With PBEsol, we obtain for the Fe1 Li1 O6 Sn2(001) surface [C2/c, no. 15] (5.5 Å thin film) (remark: not the ground state) a surface energy of 1.03 J/m2. With r2SCAN, we obtain for the C2 Hf3 Nb1 Si2(11$\bar{2}$0) surface [P3m1, no. 156] (6.4 Å thin film) a density of states within about 0.2 eV of the Fermi level of 0.522 states/eV per atom. With SevenNet-l3i5 (machine-learned potential), we obtain for Ag substituting for Au in HfAuIn [P-6m2] (1 in 12) a substitution energy of 0.48 eV. Calculations on the (11-20) surface of CuInO3 [R3m] (8.5 Å film) with PBEsol (remark: doubtful: the cells may differ in a second way, such as a distortion that only some of them made, so their differences needn't come from the stated change) yield an electron affinity of 5.74 eV. With TASK, we obtain for In2Al2PSbAs2 [Cmm2] a mean electron effective mass of 0.17 m_e. Calculations on the Fe1 Ni2(10$\bar{1}$0) surface [P$\bar{6}$2m, no. 189] (5.9 Å thin film) with HSE12 (remark: doubtful: the cells may be in different spin or electronic states, so their differences needn't come from the stated change) yield a net magnetic moment of 1.61 μB/atom. With r2SCAN+rVV10, we obtain for Cu substituting for Mo in La2MoO6 [I41/acd] (1 in 4) a net spin moment of the cell of 5 μB and a largest spin moment on one atom of 1.051 μB. With LDA, we obtain for a neutral Cd vacancy (site 3 of 7) in Cd7 Hg1 S4 Se4 [P1, no. 1] (periodic cell with 32 atoms) a calculated widest gap near the Fermi level of 0.518 eV and a calculated gap between filled and empty levels of 0.000 eV. With r2SCAN, we obtain for a neutral Pt vacancy in Mg1 Pt2 W1 [P4/mmm, no. 123] (relative to the pure elements, supercell of 32 atoms) a formation energy of 2.89 eV. With PBEsol, we obtain for the (10-10) surface of AuAg5 [P-62m] (12.9 Å film) a calculated band gap of 0.00 eV. With HSE12s, we obtain for the Ag1 Sr2(101) surface [I4/mcm, no. 140] (10.5 Å thin film) a calculated band gap of 0.00 eV. Calculations on C-site B (next to 2 Hf, 3 Ta and 1 V) in C4 Hf1 Ta4 V1 [P2/m, no. 10] (sublattice concentration 1/16) with PBEsol yield a density of states within about 0.4 eV of the Fermi level of 0.305 states/eV per atom. Calculations on the Cs1 F1 S2 Th1(010) surface [P2$_{1}$/m, no. 11] (4.2 Å thin film) with r2SCAN yield an electron affinity of 1.92 eV. In the lab, undoped CuGeO3 (Pmma) shows an optical gap of 3.5 eV (roughly, at an unstated temperature, from the absorption edge). With BEEF-vdW, we obtain for Cu-site Sb in orthorhombic copper germanate [Pmma, no. 51] (sublattice concentration 1/8) (remark: not the ground state; doubtful: the moment doesn't fit the electron count, so bands are partly filled on this k-mesh) a calculated widest gap near the Fermi level of 0.324 eV and a calculated gap between filled and empty levels of 0.000 eV. In the lab, LiZnAs (F-43m) shows a band gap of 1.51 eV (300 K, optical absorption edge). With HSE06, we obtain for half-Heusler lithium zinc arsenide [F$\bar{4}$3m, no. 216] a calculated smallest direct gap of 1.513 eV. Calculations on C1 Hf1 N1 Ta1 [R$\bar{3}$m, no. 166] with HSE06 yield a calculated band gap of 0.00 eV. Calculations on BaCoF6 [R-3m] with MS0 (remark: doubtful: it includes the strain energy of another functional's geometry) yield a formation energy of -2.53 eV/atom. Calculations on ZrRh3Ge2 [P63/mmc] with PBEsol yield a density of states within about 0.4 eV of the Fermi level of 0.356 states/eV per atom. Calculations on MgNbZn2 [P4/mmm] with PBEsol yield a volume of 16.0 Å³/atom. With EAM (force field), we obtain for the (10-11) surface of hcp Ru [P63/mmc] (6.1 Å film) a surface energy of 2.98 J/m2. Calculations on In-site Ru in β-indium monoselenide (sublattice concentration 1/16) with PBEsol+DMFT yield a largest lasting moment of a d shell in the paramagnet of 0.437 μB and a largest instantaneous moment of a d shell of 1.539 μB. With r2SCAN, we obtain for the (100) surface of Sc2Zn [I4/mmm] (4.9 Å film) a work function of 3.48 eV. Calculations on the Ag2 La1 Zn1(10$\bar{1}$0) surface [R$\bar{3}$m, no. 166] (7.9 Å thin film) with PBEsol yield a calculated band gap of 0.00 eV. Calculations on a neutral N interstitial in La2PtAl3 [R-3m] (24-atom cell) with rMS-RPBEl yield a density of states within about 0.4 eV of the Fermi level of 0.533 states/eV per atom.